First-principles data

In the lab, PdTe2 (P-3m1) shows a = 4.024, c = 5.113 Å (113 K, diffraction). PBEsol gives CdI2-type PdTe<sub>2</sub> a lattice constant a of 4.035 Å and a lattice constant c of 5.087 Å.

r2SCAN gives I substituting for Te (next to 4 Cd) in MgCd2SeTe2 (P3m1) (1 in 8) a lattice constant a of 4.510 Å, a lattice constant c of 11.26 Å, a mean distance from the doped site to its 4 nearest neighbours of 3.047 Å and a change in volume per atom of 2.460 %.

Experiment gives SnS2 (hexagonal, P-3m1) a density of 4.5 g/cm³. PBE gives SnS<sub>2</sub> (Fd-3m) a lattice constant a of 10.55 Å, a density of 4.141 g/cm³, a mean distance to the nearest neighbour of 2.604 Å and a shortest distance between two atoms of 2.604 Å.

PBEsol gives B substituting for C (next to 1 Si) in Pt2Si3C3Sn2 (P3m1) (1 in 12) a lattice constant a of 3.192 Å, a lattice constant c of 16.71 Å, a mean distance from the doped site to its nearest neighbour of 1.949 Å and a change in volume per atom of 0.311 %.

PBEsol gives MgCdSe2 (R3m) a lattice constant a of 4.260 Å, a lattice constant c of 20.76 Å, a density of 4.500 g/cm³, a mean distance to the nearest neighbour of 2.589 Å and a shortest distance between two atoms of 2.572 Å.

PBE+D3(BJ) gives sulfur-site phosphorus (P<sub>S</sub>) (site 2 of 3) in Ti<sub>3</sub>LiS<sub>6</sub> (P-3m1) (1 in 18) a lattice constant a of 3.358 Å, a lattice constant c of 17.01 Å, a mean distance from the doped site to its 3 nearest neighbours of 2.441 Å and a change in volume per atom of -1.108 %.

PBE predicts that phosphorus-site antimony (Sb<sub>P</sub>) (site 4 of 4) in Al<sub>3</sub>P<sub>2</sub>As (P3m1) (1 in 16) has a lattice constant a of 3.959 Å, a lattice constant c of 19.51 Å, a mean distance from the doped site to its 4 nearest neighbours of 2.592 Å and a change in volume per atom of 1.565 %.

r2SCAN gives Au substituting for Rh in RuRhAl2 (P4/mmm) (12.5% Au) a lattice constant a of 4.206 Å, a lattice constant c of 3.009 Å, a mean distance from the doped site to its 8 nearest neighbours of 2.660 Å and a change in volume per atom of 0.864 %.

Experiment gives Bi2CoHf6 (P-62m) a = 7.778, c = 3.626 Å (polycrystal, powder XRD). PBE gives Bi<sub>2</sub>CoHf<sub>6</sub> (P-62m) a lattice constant a of 7.858 Å, a lattice constant c of 3.622 Å, a density of 13.27 g/cm³, a mean distance to the nearest neighbour of 2.834 Å and a mean distance from Co to its 6 nearest neighbours of 2.581 Å.

PBEsol predicts that oxygen-site chlorine (Cl<sub>O</sub>) (4-fold site) in A-La<sub>2</sub>O<sub>3</sub> (1 in 18) has a lattice constant a of 3.972 Å, a lattice constant c of 6.046 Å, a mean distance from the doped site to its 4 nearest neighbours of 2.718 Å and a change in volume per atom of 3.486 %.

PBE+D3(BJ) predicts that Pt3Se4Te2 (P3m1) has a lattice constant a of 3.877 Å and a lattice constant c of 14.60 Å.

PBEsol gives VTaN<sub>2</sub> (P3m1) a lattice constant a of 3.057 Å, a lattice constant c of 5.716 Å, a density of 9.329 g/cm³, a mean distance to the nearest neighbour of 1.892 Å and a mean distance from Ta to its 4 nearest neighbours of 2.073 Å.

PBEsol predicts that titanium-site manganese (Mn<sub>Ti</sub>) (site 1 of 2) in Ti<sub>3</sub>CN<sub>2</sub> (C2/m) (1 in 15) has a lattice constant a of 5.165 Å, a lattice constant b of 8.961 Å, a lattice constant c of 2.983 Å, a mean distance from the doped site to its 6 nearest neighbours of 2.091 Å and a change in volume per atom of -0.985 %.

PBEsol gives Br substituting for S in Li2AgNbS4 (P-42m) (12.5% Br) a lattice constant a of 6.156 Å, a lattice constant c of 5.730 Å, a mean distance from the doped site to its 4 nearest neighbours of 2.774 Å and a change in volume per atom of 1.998 %.

PBE gives FeCo (R-3m) a lattice constant a of 2.538 Å and a lattice constant c of 12.26 Å.

PBEsol predicts that Ni2GeSi (P21/m) has a lattice constant a of 5.225 Å, a lattice constant b of 3.368 Å, a lattice constant c of 5.659 Å, a density of 7.272 g/cm³, a mean distance to the nearest neighbour of 2.290 Å and a β of the conventional cell of 90.11 °.